First-principles data

Task: estimate the LAK result for TiGeO4 in Pnc2, #30.
Answer: computed min. direct gap 3.264 eV

Task: estimate the PBEsol result for V6AlSiC4 in P-6m2, #187 (remark: doubtful: it includes the strain energy of another functional's geometry).
Answer: ΔEf -0.60 eV per atom

Task: estimate the PBE result for Mo8CoSi2Sb4 in I-42m.
Answer: net magnetization 0.00 μB per atom

Q: What does PBE give for ordered Al0.25Ga0.75As0.5Sb0.5 in P1, #1 (P1 configuration, 46% heteroatomic pairs)?
A: The computed energy gap is 0.00 eV.

Q: What does HSE06@PBE give for Y2Ga2AlInN6 in P1?
A: The computed min. direct gap is 3.606 eV.

Task: estimate the r2SCAN result for ZnInAlO4 in Imma, #74 ([100]–[001] shear strain: +2.25%).
Answer: energy difference ΔE with respect to the unstrained lattice 1.876 meV atom⁻¹ and tangential stress 2.419 GPa

Q: What does SevenNet-0 (machine-learned potential) give for PbTi2HfO6 in R32, #155 (remark: without LO-TO splitting)?
A: The highest phonon wavenumber at q = 0 (without LO–TO splitting) is 581 cm⁻¹.

Task: estimate the revPBE result for EuB6 in Pm-3m, #221 (remark: doubtful).
Answer: near-Fermi-level density of states (DOS, window half-width ≈ 0.2 eV) 0.332 states/eV per atom and spin polarization near the Fermi level 85.10 %

Task: estimate the PBE result for antifluorite Li2Te in Fm-3m, #225 (+2.25% strain along the [001] axis, no transverse cell relaxation).
Answer: energy difference ΔE with respect to the unstrained lattice 1.503 meV atom⁻¹ and uniaxial stress (tension positive) 1.026 GPa

Q: What does PBEsol give for CuFe2Co2Ni7 in P-4m2, #115 ([110]–[001] shear strain: +3.38%)?
A: The mean nearest-neighbor separation is 2.408 Å, the d_min(Cu–first shell) is 2.449 Å and the maximum first-shell Cu–neighbour separation r_max is 2.523 Å.

Q: What does PBEsol give for Y2In5N7 in R-3m, #166?
A: The me* is 0.12 m_0.

Task: estimate the rigid-ion Morse (force field) result for SnSi2O6 in C2 (remark: doubtful: it relaxed to a cell whose proportions differ from the given one's by over 8%).
Answer: atomic volume 14.8 Å³/atom

Q: What does MACE-MPA-0 (machine-learned potential) give for TiSi3C4 in P3m1, #156?
A: The lowest Γ-point phonon frequency excluding acoustic modes (imaginary reported as negative) is 133.4 cm⁻¹.

Task: estimate the PBEsol result for Pb4SSe2Te in Pmm2 (at 3 GPa).
Answer: length of lattice vector a 4.271 Å, unit-cell edge length b 12.06 Å, lattice constant c 4.271 Å, density 8.650 g cm⁻³, mean nearest-neighbor separation 2.952 Å and d_min(Pb–first shell) 2.866 Å

Q: What does PBEsol give for Ru in Fm-3m, #225?
A: The near-Fermi-level density of states (DOS, window half-width ≈ 0.2 eV) is 1.022 states/eV per atom and the average vF is 7.088 10⁵ m/s.

Q: What does PBE+D3(BJ) give for ScB7N8 in Cm (+1% uniaxial strain along [010])?
A: The maximum first-shell B–neighbour separation r_max is 1.663 Å and the mean transverse strain ε_trans is -0.185 %.

Experiment gives TiCo3 (Pm-3m) a volume of 11.38 Å³/atom (diffraction).
Task: estimate the LDA result for L12 TiCo3 (remark: doubtful).
Answer: atomic volume 10.7 Å³/atom

Q: What does MACE-MPA-0+D3(BJ) (machine-learned potential) give for HgZn3S2Se2 in Amm2 (+2% biaxial strain in the (010) plane)?
A: The energy difference ΔE with respect to the unstrained lattice is 6.060 meV atom⁻¹ and the average in-plane stress (tensile positive) is 2.119 GPa.

Q: What does HSE06@PBE give for α-NaOH in Cmcm?
A: The computed energy gap is 4.58 eV.

Task: estimate the PBE+D3(BJ) result for ordered HfSnSe1.5S2.5 in Cm, #8.
Answer: computed energy gap 0.00 eV

Task: estimate the PBE result for ordered NiGe0.25Si0.75 in R3, #146 ((0001)-plane biaxial strain: +1%).
Answer: atomic volume 12.1 Å³/atom

Task: estimate the rigid-ion Morse (force field) result for thortveitite-type Sc2Si2O7 ((001)-plane biaxial strain: -2%).
Answer: energy difference ΔE with respect to the unstrained lattice 7.257 meV atom⁻¹ and average in-plane stress (tensile positive) -5.134 GPa

Q: What does vdW-DF-C09 give for CdMn3Te4 in P-3m1, #164 (spin-paired calculation)?
A: The computed energy gap is 0.00 eV.

Q: What does GFN1-xTB (tight binding) give for ordered GaP0.4As0.6 in I-4m2, #119 ((001)-plane biaxial strain: -1.6%)?
A: The energy difference ΔE with respect to the unstrained lattice is 3.629 meV atom⁻¹ and the average in-plane stress (tensile positive) is -1.599 GPa.